Computed values

* AgLiCl$_2$ [R-3m, no. 166], uniaxial [0001] strain of -3%, laterally clamped: PBE+D3(BJ) theoretical band gap 2.73 eV
* ZrCu$_2$SiO$_6$ [R3, no. 146]: GGA-PBEsol volume 9.9 Å³/atom
* Au3AgSn4 [P2/m]: GGA-PBEsol (remark: doubtful: it includes the strain energy of another functional's geometry) formation energy -0.15 eV/atom
* NbAlO$_4$ [Pbcn, no. 60], +1.2% isotropic strain within the (001) plane: GGA-PBEsol static dielectric constant 75.7 [measured: unstrained NbAlO4 (C2/m): static permittivity = 12 (ceramic, microwave frequency)]
* L12 FePt$_3$: EAM (force field) (remark: not the ground state) shear modulus (Hill average) 78.42 GPa, Young's modulus (Hill average) 214.8 GPa, elastic constant C11 346.4 GPa, elastic constant C12 239.4 GPa, elastic constant C44 101.3 GPa, Poisson's ratio (Hill average) 0.370
* SnGeSi [C2/m]: PET-OMat-S (machine-learned potential) volume 26.2 Å³/atom
* SnGe$_7$ [Cm, no. 8], strained +6.75% in shear between [010] and [100]: TPSS theoretical band gap 0.00 eV [measured: SnGe7 (alloy, Fd-3m): band gap = 0.44 eV (film, 295 K, micro-photoluminescence peak of the direct band-edge emission)]
* PbMg$_7$Se$_6$Te$_2$ [Amm2, no. 38]: PBE+D3(BJ)+U hole mass (harmonic mean over directions) 1.907 m_e
* Cd$_2$ReDy$_4$Li [R-3m, no. 166]: GGA-PBEsol (remark: doubtful) density of states within about 0.2 eV of the Fermi level 3.505 states/eV per atom
* Zr$_2$Hf$_3$CN$_4$ [Immm, no. 71], +3.6% isotropic strain within the (001) plane: GGA-PBEsol density of states within about 0.2 eV of the Fermi level 0.289 states/eV per atom, energy relative to the unstrained cell 48.66 meV/atom, mean in-plane stress, positive in tension 17.82 GPa
* ScAlN2 [P4/mmm], +2% uniaxial strain along [100]: B3LYP theoretical smallest direct gap 2.239 eV
* TaLaBa$_2$O$_6$ [R-3, no. 148]: PBE0@PBE theoretical band gap 6.15 eV
* AlNiCoFe [P4mm, no. 99]: EAM (force field) volume 12.3 Å³/atom
* Cs$_4$I$_3$Br [Im-3m, no. 229]: GGA-PBEsol theoretical band gap 3.59 eV
* GeSc$_2$Se$_2$Te$_2$ [I-4m2, no. 119], ε_[100] = +2%, uniaxial: GGA-PBEsol energy relative to the unstrained cell 4.032 meV/atom, uniaxial stress, positive in tension 2.496 GPa
* Nb$_2$O$_5$ [Pbam, no. 55], ε_[010] = +0.5%, uniaxial: WC (remark: doubtful) electron effective mass 0.97 m_e [measured: Nb2O5 (α): electron mass = 4 m_e (oxygen-deficient, n-type, Seebeck effect)]
* zinc-blende AlP [F-43m, no. 216], ε_[110] = +0.8%, uniaxial: GGA-PBEsol (remark: without LO-TO splitting) highest zone-center phonon 434 cm-1 [measured: unstrained AlP (zincblende, F-43m): zone-centre TO phonon = 54.5 meV]
* Ba2ZrTiO6 [Amm2]: WC electron effective mass 0.57 m_e
* VZrHf$_2$Se$_8$ [P-3m1, no. 164]: rVV10 lattice constant a 3.739 Å, lattice constant c 24.40 Å, density 6.357 g/cm³, mean distance to the nearest neighbour 2.671 Å
* HfWSiPd [Pmmm, no. 47]: GGA-PBE volume 16.1 Å³/atom
* Ni$_6$Pt$_2$GeSi$_3$ [Pm, no. 6]: SevenNet-l3i5 (machine-learned potential) (remark: doubtful: it relaxed to a cell whose proportions differ from the given one's by over 8%) volume 12.4 Å³/atom
* HfS2, sheet: MS2 lowest optical phonon at the zone centre (negative if imaginary) 157.4 cm⁻¹
* Cu$_2$AgPt [R-3m, no. 166], ε_[0001] = -1.6%, uniaxial: vdW-DF-C09 density of states within about 0.2 eV of the Fermi level 0.370 states/eV per atom
* CrSi2-type TaGe$_2$, -3% isotropic strain within the (10-10) plane: PET-MAD-S 1.6 (machine-learned potential) energy relative to the unstrained cell 34.66 meV/atom, mean in-plane stress, positive in tension -12.41 GPa